First-principles data

α-WO₃ [P4/ncc], -3% uniaxial strain along [110]
functional: DFT-r2SCAN
atomic volume: 13.1 A^3/atom
lab value: unstrained WO3 (P4/ncc): volume 13.74 Å³/atom (diffraction)

ordered Sr₀.₅Ca₀.₅F₂ [I4₁/amd]
functional: MS0
atomic volume: 15.0 A^3/atom

InGaSe2 [Cm]
functional: DFT-HSE06
atomic volume: 28.3 A^3/atom

AlInSe₂Te [Cm], +1.6% biaxial strain in the (001) plane
functional: rVV10
atomic volume: 27.8 A^3/atom

Al₁₀TiNb [P312]
functional: DFT-HSE06
atomic volume: 16.1 A^3/atom

AgK₂Cs₃Sb₂ [R-3m], -4.5% biaxial strain in the (0001) plane
functional: DFT-HSE06
atomic volume: 39.4 A^3/atom

palmierite-type Ba3Nb2O8 [R-3m]
functional: PET-OMAD-S (machine-learned potential)
atomic volume: 17.1 A^3/atom
lab value: volume 17.29 Å³/atom (diffraction)

LuSr₂PO₆ [Fm-3m], started as R-3
functional: vdW-DF-cx
atomic volume: 11.8 A^3/atom

Pd₃Nb₂ [Immm]
functional: DFT-HSE06
atomic volume: 15.7 A^3/atom

SrTe₃ [P4/mbm]
functional: DFT-PBEsol
atomic volume: 31.1 A^3/atom

CaAg4Sb2 [R-3m]
functional: DFT-r2SCAN
atomic volume: 22.4 A^3/atom

NaSbTi₂O₆ [C2/m]
functional: DFT-r2SCAN
atomic volume: 14.6 A^3/atom

Rb₂AsCl₅ [I4mm]
functional: DFT (LDA)
atomic volume: 28.0 A^3/atom

inverse spinel TiMg₂O₄ [Imma]
functional: SCAN+rVV10
atomic volume: 10.6 A^3/atom

MgZn3SSe3 [Cm]
functional: DFT-PBEsol
atomic volume: 22.4 A^3/atom

TiZr4S3Se7 [P3m1]
functional: r2SCAN+D3(BJ)
atomic volume: 24.0 A^3/atom